Simulation summary

## In2AlGaO6 in #146, (0001) plane strained biaxially by +1.6%
DFT-PBEsol results
cell length a: 5.316 angstrom
unit-cell parameter c: 13.56 angstrom
volumetric mass density: 6.339 g/cc
mean nearest-neighbor separation: 1.991 angstrom
shortest Ga–neighbor distance in the first coordination shell: 1.990 angstrom
maximum first-shell bond length around gallium: 2.100 angstrom

## BiSbSe3, 2D slab, biaxial in-plane strain ε = +1.2%
DFT-PBEsol results
remark: doubtful
orientationally averaged effective hole mass (harmonic average): 0.875 mₑ

## PdPt4Ni3 in #99
DFT-PBEsol results
net spin moment: 0.44 μB per atom

## La2Ni3Ga9 in #63
DFT-PBE results
highest spin moment of any atom: 0.000 Bohr magnetons

## GaAlAs2 in #156, P3m1 ordering, 33% unlike pairs
DFT-PBEsol results
volume: 22.8 Å³ per atom

## ZnGa2Se4 in #40
HSE06@PBE results
calculated electronic band gap: 1.74 eV
experiment: ZnGa2Se4 (defective stannite, I-42m): band gap = 2.44 eV (single crystal, 0 K, temperature-dependent optical absorption)

## Sc2Ga2AlN5 in #160
SevenNet-0 (machine-learned potential) results
G_Hill: 93.91 GPa
Hill-averaged Young's modulus: 245.9 GPa
C11: 368.9 GPa
C12: 159.9 GPa
C13: 111.9 GPa
C33: 431.9 GPa

## Pt5SSe5Te4 in #156
PBE+D3(BJ) results
calculated electronic band gap: 0.00 eV

## InAl2N3 in Cmc21, +2% biaxial strain in the (001) plane
PBE0@PBE results
calculated electronic band gap: 3.84 eV

## YScGe in I4/mmm
DFT-PBE results
volume: 23.4 Å³ per atom

## Sr2HfSnO6 in #12, at 4 GPa
DFT-PBEsol results
average electron effective mass: 0.39 mₑ

## Ba2TiMoO6 in #123, ε = -3.6% along [110], all other strain components zero
PET-MAD-S 1.6 (machine-learned potential) results
strain energy per atom: 17.83 meV/atom
uniaxial stress σ (positive in tension): -12.73 GPa

## emplectite CuBiS2, -1.5% [100] uniaxial strain
PET-OMAD-S (machine-learned potential) results
volume: 21.0 Å³ per atom
experiment: unstrained CuBiS2 (Pnma): volume = 21.81 Å³/atom (diffraction)

## PbTiO3 in #127
MACE-MPA-0 (machine-learned potential) results
energy relative to the Pm-3m phase: 0.00 meV/atom

## Ta2VC3 in #12, C2/m-type ordering
PET-OMat-S (machine-learned potential) results
volume: 10.6 Å³ per atom

## B2 NiZn, -1.2% [001] uniaxial strain
DFT-PBE results
lowest Γ-point phonon frequency excluding acoustic modes (imaginary reported as negative): 233.5 1/cm

## Sn2Si4C3Ge3 in #156
PET-OMat-S (machine-learned potential) results
remark: doubtful: it includes the strain energy of another functional's geometry
formation energy from the elements: 0.41 eV/atom

## HgPBr in Cm, -1.5% biaxial strain in the (001) plane
PBE+D3(BJ) results
maximum first-shell bond length around mercury: 2.516 angstrom
out-of-plane strain ε⊥ for the (001) orientation: 0.560 %

## HgSnNAs in #156
PET-OMAD-S (machine-learned potential) results
bulk modulus B: 66 GPa

## VNbCN in #156, (0001) plane strained biaxially by +1.5%
DFT-PBEsol results
N(E) within ~0.2 eV of EF: 0.556 states/eV per atom
mean magnitude of the group velocity on the Fermi surface: 3.503 10⁵ m/s
strain energy per atom: 8.856 meV/atom
mean biaxial stress (tension positive): 9.667 GPa

## KPt2S3 in #166
rSCAN results
remark: doubtful: it includes the strain energy of another functional's geometry
formation energy from the elements: -0.80 eV/atom

## GaB2N3 in #156
DFT (LDA) results
calculated electronic band gap: 2.40 eV

## body-centered cubic Ta
DFT-PBE results
N(E) within ~0.2 eV of EF: 1.347 states/eV per atom
mean magnitude of the group velocity on the Fermi surface: 5.883 10⁵ m/s

## MgSnS2 in #123
revPBE+D3(BJ) results
formation energy from the elements: -1.03 eV/atom

## Mg5Se2Te3 in #160
PET-MAD-S 1.6 (machine-learned potential) results
volume: 30.6 Å³ per atom

## GaAl2PAs2 in Cm, -2.25% biaxial strain in the (001) plane, other dimensions held
AM05 results
calculated Eg (direct): 1.519 eV

## Na2CuSi2O6 in #14
SevenNet-0 (machine-learned potential) results
volume: 13.5 Å³ per atom

## MgIn2S4 in Fd-3m
BLYP results
remark: doubtful: it includes the strain energy of another functional's geometry
formation energy from the elements: -0.80 eV/atom

## ScGa2AlN4 in #111
DFT-PBEsol results
formation energy from the elements: -1.05 eV/atom

## Mg8S4Se3Te in #156
DFT-PBE results
volume: 25.7 Å³ per atom

## Nb2SnMoS8, 2D slab, uniaxial strain εxx = +0.8%, x ∥ shortest lattice vector
GFN1-xTB (tight binding) results
N(E) within ~0.2 eV of EF: 0.607 states/eV per atom
strain energy per atom: 0.285 meV/atom
σ2D (uniaxial, tensile positive): 0.430 N/m

## Cd5Zn3Te8 in #8
PET-OMAD-S (machine-learned potential) results
lowest Γ-point phonon frequency excluding acoustic modes (imaginary reported as negative): 26.47 1/cm